First-principles data

GaAl2N3 [P3m1], (0001) biaxial strain, ε = -2% by GGA-PBE → calculated electronic band gap 2.82 eV [experiment: GaAl2N3 (alloy, P63mc): band gap = 4.87 eV (film, optical transmittance and reflectance)]
α-cristobalite GeO2 [P41212] by GGA-PBEsol → incompressibility 20 GPa [experiment: GeO2 (rutile, P42/mnm): bulk modulus = 258 GPa (K' assumed 7)]
TaMoAs2Cl2 [Cm], -1.2% uniaxial strain along [001] by DFT-LDA → DOS near EF (about ±0.2 eV) 0.478 states/eV per atom
LiRuGa2 [Fm-3m] by GGA-PBEsol → DOS near EF (about ±0.2 eV) 0.406 states/eV per atom, Fermi-surface average of vF 7.179 10⁵ m/s, Drude plasma energy ħω_p averaged over directions 6.619 eV, ⟨ρλ⟩ (orientational average) 8.638 10⁻¹⁶ Ω m²
2H-BaMnO3 [P63/mmc] by r2SCAN meta-GGA → lowest optical phonon frequency at Γ (imaginary shown as negative) 24.01 cm^-1
Ag3Cu4Al3 [P3m1], +4.5% equibiaxial strain in (0001), other strain components zero by r2SCAN meta-GGA → DOS near EF (about ±0.2 eV) 0.249 states/eV per atom, average of the two in-plane principal stresses (tension taken as positive) 8.920 GPa
Ge2SbGaS5 [P3m1] by DFT-LDA (remark: doubtful: the gap is so narrow that the bands may be inverted) → CBM effective mass 0.26 mₑ
Pb8C7Ge [P3m1] by DFT-LDA (remark: doubtful: it includes the strain energy of another functional's geometry) → formation energy from the elements 1.40 eV/atom
α-Na2MoO4, -1% strain applied along the [001] axis by LAK → elastic strain energy 0.467 meV/atom, uniaxial normal stress (compression negative) -1.229 GPa
ZrMoCN [P3m1], +1.5% strain applied along the [0001] axis by r2SCAN+rVV10 → DOS near EF (about ±0.2 eV) 0.737 states/eV per atom, Fermi-surface average of vF 3.017 10⁵ m/s
VFeSb [F-43m], on the lattice of NbFeSb by MACE-MPA-0 (machine-learned potential) (remark: without LO-TO splitting) → top zone-centre optical mode 189 cm^-1
PdPt2 [P63/mmc] by GGA-PBE → cell volume per atom 15.8 Å^3/atom
WMo3S3Te5 [Pm], pressure: 4 GPa by rev-vdW-DF2 → CBM effective mass 0.51 mₑ
CuAl3 [C2/m] by PET-OMat-S (machine-learned potential) → cell volume per atom 15.0 Å^3/atom
NaBiSeTe [P3m1] by PET-OMat-S (machine-learned potential) → lowest optical phonon frequency at Γ (imaginary shown as negative) 41.97 cm^-1
Cs4RuPtF12 [P-3m1] by SevenNet-l3i5 (machine-learned potential) → elastic stiffness coefficient c44 4.68 GPa